Calculated properties

formula, space group, case, measured, functional, result
BaCoO2, P3121, -, volume = 16.62 Å³/atom (diffraction), r²SCAN, volume 16.7 Å³ per atom
(001) Mo2IrNiGe2 surface, P-4m2, 12.6-Å-thick slab, -, MACE-MPA-0 (machine-learned potential), surface energy 1.83 J/m²
PdNiF6, R-3, "(11-20) surface, 4.9 Å film", -, HSE, ionization energy 10.40 eV
Pd5AuAs, P4/mmm, "zinc-for-palladium substitution (Zn_{Pd}) (11-fold site), site fraction 1/20", -, HSE, substitution energy -0.28 eV